{"formula": "SnSiGe2", "sg": "C2/m, monoclinic", "case": "under biaxial strain of -1% in the (001) plane", "xc": "PBE", "longest distance from Ge to its first shell of neighbours [Å]": 2.681, "strain normal to the (001) plane [%]": 0.640}
{"formula": "L12 Ni3Si", "xc": "LAK", "volume [Å³ per atom]": 10.8}
{"formula": "SnSSe", "case": "two-dimensional structure", "xc": "rSCAN", "remark": "doubtful", "ionization potential [eV]": 6.66}
{"formula": "rock-salt PbSe", "sg": "Fm-3m", "xc": "rSCAN", "remark": "without LO-TO splitting", "highest zone-center phonon frequency [cm⁻¹]": 28, "expt.": "zone-centre TO phonon 5.5 meV, or 44.4 cm⁻¹ (rock-salt)"}
{"formula": "SnS", "case": "two-dimensional structure", "xc": "LDA", "mean distance to the nearest neighbour [Å]": 2.672, "height between the outermost atoms [Å]": 2.366, "lattice constant a [Å]": 4.792, "mean distance from the S site to its 4 nearest neighbours [Å]": 2.672}
{"formula": "Pt6PbSb", "sg": "P4/mmm, tetragonal", "xc": "PBE", "density of states within about 0.2 eV of the Fermi level [states/eV per atom]": 0.549}
{"formula": "A15 Ti3Au", "case": "under biaxial strain of +1.6% in the (001) plane", "xc": "PBEsol", "density of states within about 0.2 eV of the Fermi level [states/eV per atom]": 0.996, "energy relative to the unstrained cell [meV/atom]": 6.773, "mean in-plane stress, positive in tension [GPa]": 4.581}
{"formula": "Pb2SnTiO6", "sg": "Fm-3m, cubic", "case": "under 6 GPa pressure", "xc": "r2SCAN", "hole mass (harmonic mean over directions) [m_e]": 0.547}
{"formula": "Te8O", "sg": "C2", "xc": "PBEsol", "transverse speed of sound in a polycrystal [km/s]": 1.631, "elastic Debye temperature [K]": 176.1}
{"formula": "GeSi7", "sg": "Amm2, orthorhombic", "case": "under biaxial strain of +1% in the (100) plane", "xc": "GFN1-xTB (tight binding)", "remark": "doubtful: the gap is so narrow that the bands may be inverted", "hole mass (harmonic mean over directions) [m_e]": 0.280}
{"formula": "Cd4S3Se", "sg": "Pm, monoclinic", "xc": "rSCAN", "remark": "doubtful: it includes the strain energy of another functional's geometry", "formation energy [eV per atom]": -0.80}
{"formula": "Ti3GeO8", "sg": "Cmmm, orthorhombic", "case": "under biaxial strain of +1.2% in the (010) plane", "xc": "PBE", "mean electron effective mass [electron masses]": 0.88}
{"formula": "Zr3Co3Ge2Si", "sg": "P-6, hexagonal", "xc": "SevenNet-0 (machine-learned potential)", "formation energy [eV per atom]": -0.72}
{"formula": "kesterite-type Cu2ZnSnSe4", "case": "under uniaxial strain of -0.75% in the [001] direction", "xc": "PET-OMAD-S (machine-learned potential)", "volume [Å³ per atom]": 22.6, "expt.": "unstrained Cu2ZnSnSe4 (I-42m): volume 22.93 Å³/atom (diffraction)"}
{"formula": "SrMg4Zr", "sg": "P-6m2", "xc": "SevenNet-l3i5 (machine-learned potential)", "bulk modulus [GPa]": 36}
{"formula": "TaNb2CN2", "sg": "Cm, monoclinic", "xc": "r2SCAN", "density of states within about 0.2 eV of the Fermi level [states/eV per atom]": 0.451}
{"formula": "YNi2B2C", "sg": "I4/mmm, tetragonal", "xc": "PBEsol", "density of states within about 0.2 eV of the Fermi level [states/eV per atom]": 0.462}
{"formula": "InGa2AlO6", "sg": "R3, rhombohedral", "case": "under biaxial strain of -0.5% in the (0001) plane", "xc": "HSE06@PBE", "calculated band gap [eV]": 4.08}
{"formula": "Ba2TiPbO6", "sg": "P4/mmm, tetragonal", "xc": "MACE-MPA-0 (machine-learned potential)", "elastic constant C44 [GPa]": 66.12}
{"formula": "WC-type NbN", "xc": "PBEsol", "remark": "without LO-TO splitting", "highest zone-center phonon frequency [cm⁻¹]": 550}
{"formula": "ScAs", "sg": "Fm-3m, cubic", "case": "constrained to the YAs lattice", "xc": "PBEsol", "Poisson's ratio (Hill average)": 0.163, "longitudinal speed of sound in a polycrystal [km/s]": 4.610, "transverse speed of sound in a polycrystal [km/s]": 2.925, "elastic Debye temperature [K]": 333.1}
{"formula": "K3Na2Cl5", "sg": "Immm, orthorhombic", "case": "under uniaxial strain of +0.5% in the [010] direction", "xc": "HSE06@PBE", "calculated band gap [eV]": 6.40}
{"formula": "Mg4ZrSnO8", "sg": "P2/m, monoclinic", "case": "under biaxial strain of +1.5% in the (001) plane", "xc": "HSE06@PBE", "calculated smallest direct gap [eV]": 5.123}
{"formula": "Mg3As2", "sg": "Pn-3m, cubic", "case": "under biaxial strain of +1.6% in the (001) plane", "xc": "PBEsol", "lowest optical phonon at the zone centre (negative if imaginary) [cm⁻¹]": -46.95}
{"formula": "Ti12In2TlSn", "sg": "P-6m2, hexagonal", "xc": "rev-vdW-DF2", "remark": "doubtful: it includes the strain energy of another functional's geometry", "formation energy [eV per atom]": -0.16}
{"formula": "LaNi2Si2", "sg": "I4/mmm, tetragonal", "case": "under 3 GPa pressure", "xc": "LDA (VWN)", "density of states within about 0.2 eV of the Fermi level [states/eV per atom]": 0.769}
{"formula": "Mg2ScGa3O8", "sg": "Cm", "xc": "PBE", "shortest distance from Ga to its first shell of neighbours [Å]": 1.888, "longest distance from Ga to its first shell of neighbours [Å]": 2.126}
{"formula": "Pb6CdZnSe8", "sg": "P2/m, monoclinic", "xc": "PET-OMAD-S (machine-learned potential)", "volume [Å³ per atom]": 26.2}
{"formula": "BiGa2N3", "sg": "P3m1, trigonal", "case": "constrained to the InGa2N3 lattice", "xc": "HSE03", "remark": "doubtful: the step to a band edge, which was taken from another method's bands, may not hold here", "calculated smallest direct gap [eV]": 0.546}
{"formula": "SiSn", "sg": "P63mc", "xc": "PBEsol", "shear modulus (Hill average) [GPa]": 38.44, "Young's modulus (Hill average) [GPa]": 95.66, "elastic constant C11 [GPa]": 119.8, "elastic constant C12 [GPa]": 38.64, "elastic constant C13 [GPa]": 26.80, "elastic constant C33 [GPa]": 137.3}
{"formula": "Li2ZrMoO6", "sg": "R3, rhombohedral", "xc": "PBE", "remark": "doubtful", "mean electron effective mass [electron masses]": 1.54}
{"formula": "Li3Cu2SbO6", "sg": "C2/m, monoclinic", "xc": "LDA", "remark": "doubtful", "density of states within about 0.4 eV of the Fermi level [states/eV per atom]": 0.419}